Computed values

- Hf2 S5 Sn2 Te3 in Cm: DFT (PBEsol) density of states within about 0.4 eV of the Fermi energy 0.231 states/eV per atom
- Mg3 Pd2 Pt1 Zn3 in P-62m, neutral O at an interstitial site (Oᵢ), 27-atom supercell, elemental reference states: MS2 (remark: doubtful: it includes the strain energy of another functional's geometry) formation energy -2.33 eV
- Mo2 Nb1 in I4/mmm: PET-OMat-S (machine-learned potential) formation energy per atom -0.09 eV per atom
- Ge2 Pd3 Si1 Ti3 in P-62m: DFT (PBEsol) theoretical energy band gap 0.00 eV
- Au4 Cu1 Ga1, thin film exposing the (010) face, film thickness ca. 11 Å, Miller indices {001} in the underlying tetragonal lattice, Pt substitution at the outermost Au positions: HSE06 hybrid DFT density of states within about 0.2 eV of the Fermi energy 0.280 states/eV per atom
- P1 Pd8 Zn2 in P4/mmm, neutral missing P atom (v_P), supercell of 44 atoms: r2SCAN meta-GGA mean radial shift ⟨Δr⟩ of the defect's first neighbours (negative if inward) -0.037 Å, maximum atomic displacement in the host lattice 0.037 Å
- NbIr8 in I4/mmm, (110) surface, 5.8 Å film: HISS density of states within about 0.2 eV of the Fermi energy 0.768 states/eV per atom
- BaGa₂O₄ (barium gallate) in Cc, substitutional Sn impurity at the Ga site (Sn_Ga) (site 1 of 2), substituted fraction x = 1/8: SevenNet-0 (machine-learned potential) energy of substitution 1.41 eV
- Ag8 Ca1 Zn4 in C2/m, neutral missing Zn atom (v_Zn), supercell of 26 atoms: r2SCAN meta-GGA density of states within about 0.4 eV of the Fermi energy 0.311 states/eV per atom
- ordered BaGa₁.₅Al₀.₅ in Fmmm, substitutional Zr impurity at the Ba site (Zr_Ba) (next to 4 Al and 8 Ga), substituted fraction x = 1/8: r2SCAN meta-GGA lattice parameter a 8.819 Å, cell length b 9.826 Å, c 15.26 Å, ⟨d⟩ from the doped site to its 12 NNs 3.347 Å, relative change in volume per atom -6.467 %
- Ba1 O3 Pd1 in P6₃mc: HSE06 hybrid DFT theoretical minimum direct energy gap 3.659 eV
- Bi1 Si1 Te3, freestanding sheet: r2SCAN meta-GGA lattice parameter a 7.335 Å, height difference Δz between the highest and lowest atoms 3.975 Å
- orthorhombic silicon diselenide in Ibam, substitutional vanadium impurity at the Si site, substituted fraction x = 1/12: vdW-DF2 net spin magnetisation per cell 1 μB, maximum local spin moment 1.054 μB
- Al1 In6 P1 Sb6 in P1, substitutional Cd impurity at the In site (Cd_In) (site 3 of 3), substituted fraction x = 1/12: DFT (PBEsol) energy of substitution 0.49 eV
- Sc4AgZn2Al in R-3m: HSE06 hybrid DFT theoretical energy band gap 0.00 eV
- Cd1 S2 Te1 Zn2(11-20) in P3m1, 6.1 Å thin film: HSE06 hybrid DFT mean nearest-neighbor separation 2.384 Å, distance between the top and bottom atomic planes of the slab 4.749 Å, minimum nearest-neighbour distance 2.266 Å
- GaS (gallium(II) sulfide) in R-3m, substitutional Ta impurity at the Ga site (Ta_Ga), substituted fraction x = 1/14: DSH theoretical widest gap in the density of states around EF 1.933 eV, theoretical ε(lowest unoccupied) − ε(highest occupied) 1.933 eV, net spin magnetisation per cell 2 μB, maximum local spin moment 1.258 μB [observed: GaS (3-layer polytype, R-3m): band gap 2.55 eV (film, room-temperature photoluminescence)]
- Li2 Ni1 O3 in C2/m, substitutional Cu impurity at the Ni site (Cu_Ni), substituted fraction x = 1/8: HSE06 hybrid DFT theoretical widest gap in the density of states around EF 1.657 eV, theoretical ε(lowest unoccupied) − ε(highest occupied) 1.657 eV, net spin magnetisation per cell 1 μB, maximum local spin moment 0.485 μB
- Al4 Au1 Pt1 in P4/mmm, neutral missing Al atom (v_Al), 24-atom supercell, elemental reference states: DFT (PBEsol) formation energy 2.04 eV
- Al1 As2 In2 Sb1 in Cm: r2SCAN meta-GGA (remark: doubtful) orientationally averaged effective hole mass (harmonic average) 0.105 mₑ
- Ca3 Ge2 In3 Pd1 in P31m, substitutional Si impurity at the Ge site (Si_Ge), substituted fraction x = 1/6: DFT (PBEsol) (remark: doubtful: the k-mesh, or the interpolation on it, may be too coarse) density of states within about 0.4 eV of the Fermi energy 0.335 states/eV per atom
- Ca1 Cu2 Ga3 in P6/mmm, substitutional Pd impurity at the Cu site (Pd_Cu), substituted fraction x = 1/12: HSE06 hybrid DFT energy of substitution -1.30 eV
- Zr₂C (dizirconium carbide) in R-3m, (10-11)-oriented surface, 11.3 Å thin film: r2SCAN meta-GGA work function φ 3.09 eV
- La1 Pd1 Zn1 in P31m: r2SCAN+SOC density of states within about 0.4 eV of the Fermi energy 0.648 states/eV per atom